First-principles data

Mg3Hg3Zn2Se8 (Cmm2); r2SCAN (remark: without LO-TO splitting); top optical phonon: 307 cm⁻¹
monoclinic PdCo3Ge2Si2 (#6); SevenNet-0 (machine-learned potential) (remark: without LO-TO splitting); top optical phonon: 369 cm⁻¹
AuLiTe4 (P2/c); PET-MAD-S 1.6 (machine-learned potential) (remark: without LO-TO splitting); top optical phonon: 327 cm⁻¹
MoPt2-type VPt2; MACE-MPA-0 (machine-learned potential) (remark: without LO-TO splitting); top optical phonon: 216 cm⁻¹
tetragonal Sr2HfMnO6 (#123); CHGNet 0.3.0 (machine-learned potential) (remark: not the ground state; without LO-TO splitting); top optical phonon: 646 cm⁻¹
rhombohedral In4PAs3 (#160); GFN1-xTB (tight binding) (remark: without LO-TO splitting); top optical phonon: 335 cm⁻¹
WC-type tungsten mononitride, -0.5% uniaxial strain along [1-100]; PBEsol (remark: without LO-TO splitting); top optical phonon: 483 cm⁻¹
cubic potassium fluoride (KF) (#225), +1.6% biaxial strain in the (001) plane; r2SCAN (remark: without LO-TO splitting); top optical phonon: 209 cm⁻¹ [experimental value: unstrained KF (Fm-3m): highest zone-centre phonon = 185.8 cm⁻¹]
indium monotelluride-I; PBE (remark: without LO-TO splitting); top optical phonon: 177 cm⁻¹
monoclinic ScGaO3 (#12); PBEsol (remark: without LO-TO splitting); top optical phonon: 723 cm⁻¹
monoclinic AgInCl4 (#12); PET-OMAD-S+D3(BJ) (machine-learned potential) (remark: without LO-TO splitting); top optical phonon: 295 cm⁻¹
cubic YRh3C (#221), +3% uniaxial strain along [111], other dimensions held; r²SCAN+D3(BJ) (remark: without LO-TO splitting); top optical phonon: 302 cm⁻¹
rhombohedral TaSnSi8C10 (#160); PET-MAD-S 1.6 (machine-learned potential) (remark: without LO-TO splitting); top optical phonon: 920 cm⁻¹
rhombohedral MoRh (#166), -1% biaxial strain in the (0001) plane; PBEsol (remark: without LO-TO splitting); top optical phonon: 189 cm⁻¹
CdZnSeTe (R3m); SevenNet-0 (machine-learned potential) (remark: without LO-TO splitting); top optical phonon: 180 cm⁻¹
cubic AlGa3Bi4 (#215); PET-OMAD-S (machine-learned potential) (remark: without LO-TO splitting); top optical phonon: 270 cm⁻¹
cubic Cu3HgC (#221); PBE (remark: without LO-TO splitting); top optical phonon: 549 cm⁻¹
rhombohedral InAlAsSb (#160); PET-OMAD-S (machine-learned potential) (remark: without LO-TO splitting); top optical phonon: 339 cm⁻¹
monoclinic InScO3 (#12); MACE-MPA-0 (machine-learned potential) (remark: without LO-TO splitting); top optical phonon: 617 cm⁻¹
TaW7 (P2/m); GFN1-xTB (tight binding) (remark: without LO-TO splitting); top optical phonon: 258 cm⁻¹
Ga4PN3 (P-43m); PBE+D3(BJ) (remark: without LO-TO splitting); top optical phonon: 554 cm⁻¹
orthorhombic Al5NP4 (#44); PBE (remark: without LO-TO splitting); top optical phonon: 634 cm⁻¹
rhombohedral InGaS2 (#160); PBE+D3 (remark: without LO-TO splitting); top optical phonon: 323 cm⁻¹
In3PSb2 (Imm2); LDA (remark: without LO-TO splitting); top optical phonon: 311 cm⁻¹